Task: estimate the BLYP result for zinc-blende cadmium sulphide.
Answer: calculated minimum direct band gap 0.857 eV
In experiments on it, the band gap is 2.4 eV (sphalerite).

Q: What does GFN1-xTB (tight binding) give for Ge5C3 (Amm2) (at 5 GPa)?
A: The volume per atom is 15 A^3/atom.

Task: estimate the MACE-MPA-0 (machine-learned potential) result for alpha-PbO2-type germania.
Answer: volume per atom 10 A^3/atom
In the lab, GeO2 (P42/mnm) shows a volume of 9.26 Å³/atom (diffraction).

Task: estimate the PBE+D3(BJ) result for SnReS3Se (P3m1) (+1.5% biaxial strain in the (0001) plane, other dimensions held).
Answer: density of electronic states g(E) within roughly 0.4 eV on either side of the Fermi level 0.394 states/eV per atom, strain energy per atom 5.924 meV/atom and direction-averaged in-plane stress σip (positive for tension) 3.057 GPa

Task: estimate the SevenNet-0 (machine-learned potential) result for Zr4Cu4HgGe (Cmmm).
Answer: G_VRH 28.71 GPa and Young's modulus (Voigt–Reuss–Hill average) 80.49 GPa

Task: estimate the DFT-PBEsol result for FeNiB2 (P2_1/m).
Answer: volume per atom 8 A^3/atom

Q: What does optB88-vdW give for ZrWMo2S8 (Pmm2) (+2% uniaxial strain along [100]) (remark: doubtful: the average over energy may be far from the value at the Fermi level itself, and can even change the other way)?
A: The density of electronic states g(E) within roughly 0.4 eV on either side of the Fermi level is 0.312 states/eV per atom.

Task: estimate the SevenNet-l3i5 (machine-learned potential) result for HfW2MoN4 (P-6m2) (+1.5% uniaxial strain along [0001], other dimensions held).
Answer: strain energy per atom 5.032 meV/atom and axial stress under uniaxial loading (tensile positive) 9.952 GPa

Task: estimate the PBE+D3(BJ) result for Sb2Te3 (R-3m) (+1.5% uniaxial strain along [11-20]).
Answer: strain energy per atom 1.094 meV/atom and axial stress under uniaxial loading (tensile positive) 0.747 GPa

Task: estimate the PBE+U result for LiPbCr2F9 (C2/c).
Answer: volume per atom 14 A^3/atom

Q: What does HSE06@PBE give for Ga2AlB3N6 (R3) (at 3 GPa)?
A: The calculated minimum direct band gap is 2.970 eV.

Task: estimate the PET-OMat-S (machine-learned potential) result for tetragonal CuMnAs.
Answer: volume per atom 14 A^3/atom

Task: estimate the DFT-HSE06 result for TlGaPAs (Pmm2) (+1.5% biaxial strain in the (001) plane) (remark: doubtful: the step to a band edge, which was taken from another method's bands, may not hold here).
Answer: calculated E_gap 0.0 eV

Task: estimate the vdW-DF2 result for ScZn3Ag4 (Im-3m).
Answer: calculated E_gap 0.0 eV

Task: estimate the MACE-MPA-0 (machine-learned potential) result for GeSn3O8 (P3).
Answer: volume per atom 23 A^3/atom

Task: estimate the DFT-PBE result for FePt2 (P-3m1) (on the lattice of FeCo2).
Answer: average nearest-neighbour interatomic distance 2.442 Å and average nearest-neighbor distance at the 12-coordinate Pt site 2.533 Å